DFT results

crystal	symmetry	system	theory	result	observed
gamma-TiCu	P4/nmm	-	PBEsol	a-axis length 3.078 Å; cell length c 5.835 Å; density 6.694 g/cm³; average nearest-neighbor distance 2.565 Å; shortest Ti–neighbor distance in the first coordination shell 2.605 Å; maximum first-shell bond length around titanium 3.125 Å	a = 3.11, c = 5.89 Å (γ, B11); TiCu (amorphous): density = 6.25 g/cm³
beryllium (Be)	P6₃/mmc, #194	+1.2% uniaxial strain along [0001]	PBEsol	a-axis length 2.253 Å; cell length c 3.607 Å; density 1.888 g/cm³; average nearest-neighbor distance 2.224 Å; shortest Be–neighbor distance in the first coordination shell 2.224 Å; maximum first-shell bond length around beryllium 2.253 Å	unstrained Be (hcp, P63/mmc): a = 2.286, c = 3.587 Å (single crystal, 293 K, 99.0% Be, X-ray diffraction); unstrained Be (α, P63/mmc): density = 1.8477 g/cm³ (298.15 K)
HfSiC₂	R3m, #160	-1% uniaxial strain along [0001]	r2SCAN	a-axis length 3.308 Å; cell length c 16.51 Å; density 7.345 g/cm³; average nearest-neighbor distance 1.959 Å; shortest Hf–neighbor distance in the first coordination shell 2.093 Å; maximum first-shell bond length around hafnium 2.196 Å	-
vacancy-ordered double perovskite Rb2SnCl6	Fm-3m	-	r2SCAN	a-axis length 10.16 Å; density 3.185 g/cm³; average nearest-neighbor distance 2.702 Å; shortest Rb–neighbor distance in the first coordination shell 3.592 Å; maximum first-shell bond length around rubidium 3.592 Å	a = 10.12 Å (K2PtCl6 type (J11))
wurtzite boron phosphide	-	+2% uniaxial strain along [0001]	PBEsol	a-axis length 3.176 Å; cell length c 5.380 Å; density 2.952 g/cm³; average nearest-neighbor distance 1.957 Å; shortest B–neighbor distance in the first coordination shell 1.957 Å; maximum first-shell bond length around boron 2.005 Å	unstrained BP (zincblende, F-43m): density = 2.91 g/cm³
rock-salt barium selenide	-	-1% uniaxial strain along [111]	PBEsol	a-axis length 6.558 Å; density 5.094 g/cm³; average nearest-neighbor distance 3.279 Å; shortest Ba–neighbor distance in the first coordination shell 3.279 Å; maximum first-shell bond length around barium 3.279 Å; mean transverse strain ε_trans 0.332 %	unstrained BaSe (B1, Fm-3m): density = 5.02 g/cm³; unstrained BaSe (Fm-3m): a = 6.6 Å
graphite (carbon)	P6₃/mmc, #194	+2.4% biaxial strain in the (0001) plane	rev-vdW-DF2	a-axis length 2.524 Å; cell length c 6.607 Å; density 2.188 g/cm³; average nearest-neighbor distance 1.457 Å; shortest C–neighbor distance in the first coordination shell 1.457 Å; maximum first-shell bond length around carbon 1.457 Å	unstrained C (graphite, P63/mmc): a = 2.46, c = 6.74 Å; unstrained C (hexagonal, P63/mmc): density = 2.25 g/cm³ (293 K)
HfTi3N4	P4/mmm	-	PBEsol	a-axis length 3.043 Å; cell length c 8.577 Å; density 7.907 g/cm³; average nearest-neighbor distance 2.087 Å	-
zinc silicon nitride (ZnSiN₂)	R3̄m, #166	-	PBEsol	a-axis length 2.818 Å; cell length c 14.88 Å; density 5.912 g/cm³; average nearest-neighbor distance 1.984 Å; shortest Si–neighbor distance in the first coordination shell 1.915 Å; maximum first-shell bond length around silicon 1.915 Å	-
niobium iron antimonide (NbFeSb)	F4̄3m, #216	-	PBEsol	a-axis length 5.889 Å; density 8.798 g/cm³; average nearest-neighbor distance 2.550 Å; average distance d_avg from Nb to the 4 nearest atoms 2.550 Å	a = 5.95 Å (half-Heusler)
MoSi₃C₄	P3m1, #156	-	r2SCAN	a-axis length 3.094 Å; cell length c 10.59 Å; density 4.319 g/cm³; average nearest-neighbor distance 1.903 Å	-
β-tin	-	-	PBEsol	a-axis length 5.825 Å; cell length c 3.167 Å; density 7.338 g/cm³; average nearest-neighbor distance 3.018 Å; shortest Sn–neighbor distance in the first coordination shell 3.018 Å; maximum first-shell bond length around tin 3.167 Å	a = 5.832, c = 3.181 Å, density = 7.3 g/cm³ (A5, 298 K)
fluorite-type LaH2	Fm-3m	-	PBEsol	a-axis length 5.595 Å; density 5.344 g/cm³; average nearest-neighbor distance 2.423 Å	a = 5.66 Å (fcc, approximate value, X-ray diffraction), density = 5120 kg/m³
2H-tin disulfide	P3̄m1, #164	-	PBE+D3(BJ)	a-axis length 3.668 Å; cell length c 5.781 Å; density 4.508 g/cm³; average nearest-neighbor distance 2.582 Å; shortest S–neighbor distance in the first coordination shell 2.582 Å; maximum first-shell bond length around sulfur 2.582 Å	a = 3.646, c = 5.88 Å (CdI2 type), density = 4.5 g/cm³ (hexagonal)
fcc rhodium	-	at 15 GPa	PBEsol	a-axis length 3.727 Å; density 13.21 g/cm³; average nearest-neighbor distance 2.635 Å; shortest Rh–neighbor distance in the first coordination shell 2.635 Å; maximum first-shell bond length around rhodium 2.635 Å; relative volume change -4.401 %	Rh (cF4, Fm-3m) at ambient pressure: a = 3.804 Å; Rh (fcc, Fm-3m) at ambient pressure: density = 12.4 g/cm³ (293 K)
rock-salt TiN	Fm-3m	+1% uniaxial strain along [111]	PBEsol	a-axis length 4.211 Å; density 5.505 g/cm³; average nearest-neighbor distance 2.105 Å; shortest Ti–neighbor distance in the first coordination shell 2.105 Å; maximum first-shell bond length around titanium 2.105 Å; mean transverse strain ε_trans -0.255 %	unstrained TiN (Fm-3m): a = 4.23 Å, density = 5.39 g/cm³
antifluorite lithium selenide	Fm3̄m, #225	-1% biaxial strain in the (111) plane	PBEsol	a-axis length 5.916 Å; density 2.979 g/cm³; average nearest-neighbor distance 2.556 Å; shortest Li–neighbor distance in the first coordination shell 2.556 Å; maximum first-shell bond length around lithium 2.579 Å; ε_⊥ (normal to the (111) plane) 0.450 %	unstrained Li2Se (cF12, Fm-3m): a = 6.01 Å; unstrained Li2Se (fluorite, Fm-3m): density = 2.83 g/cm³ (X-ray)
WMo₃	P4/mmm, #123	-	PBEsol	a-axis length 3.135 Å; cell length c 6.271 Å; density 12.71 g/cm³; average nearest-neighbor distance 2.714 Å	-
calcite CaCO3	R-3c	-0.8% biaxial strain in the (0001) plane	PBEsol	a-axis length 4.967 Å; cell length c 17.04 Å; density 2.738 g/cm³; average nearest-neighbor distance 1.504 Å; shortest O–neighbor distance in the first coordination shell 1.294 Å; maximum first-shell bond length around oxygen 1.294 Å	unstrained CaCO3 (calcite, R-3c): a = 4.99, c = 17.04 Å, density = 2.71 g/cm³ (298 K)
Nb₃Sb	Pm3̄n, #223	at 3 GPa	PBEsol	a-axis length 5.210 Å; density 9.406 g/cm³; average nearest-neighbor distance 2.682 Å; shortest Nb–neighbor distance in the first coordination shell 2.605 Å; maximum first-shell bond length around niobium 3.190 Å; relative volume change -1.539 %	Nb3Sb (A15, Pm-3n) at ambient pressure: a = 5.262 Å; Nb3Sb (β-W, Pm-3n) at ambient pressure: density = 9.126 g/cm³
rock-salt LaS	Fm-3m	at 2 GPa	PBEsol	a-axis length 5.764 Å; density 5.928 g/cm³; average nearest-neighbor distance 2.882 Å; shortest La–neighbor distance in the first coordination shell 2.882 Å; maximum first-shell bond length around lanthanum 2.882 Å; relative volume change -2.088 %	LaS (Fm-3m) at ambient pressure: a = 5.854 Å; LaS (cubic, Fm-3m) at ambient pressure: density = 5.75 g/cm³
α-MoB2	P6/mmm	at 4 GPa	PBEsol	a-axis length 3.007 Å; cell length c 3.264 Å; density 7.639 g/cm³; average nearest-neighbor distance 1.952 Å; shortest Mo–neighbor distance in the first coordination shell 2.383 Å; maximum first-shell bond length around molybdenum 2.383 Å	MoB2 (AlB2 type, P6/mmm) at ambient pressure: a = 3.05, c = 3.113 Å, density = 7.78 g/cm³ (X-ray density)
Ta₂NbN₃	R32, #155	-	r2SCAN	a-axis length 5.100 Å; cell length c 8.653 Å; density 12.70 g/cm³; average nearest-neighbor distance 2.223 Å; shortest N–neighbor distance in the first coordination shell 2.221 Å; maximum first-shell bond length around nitrogen 2.235 Å	-
cubic lithium sulfide	-	at 5 GPa	PBEsol	a-axis length 5.473 Å; density 1.861 g/cm³; average nearest-neighbor distance 2.370 Å; shortest Li–neighbor distance in the first coordination shell 2.370 Å; maximum first-shell bond length around lithium 2.370 Å; relative volume change -9.368 %	Li2S (C1 (fluorite or antifluorite type), Fm-3m) at ambient pressure: a = 5.704 Å; Li2S (Fm-3m) at ambient pressure: density = 1.66 g/cm³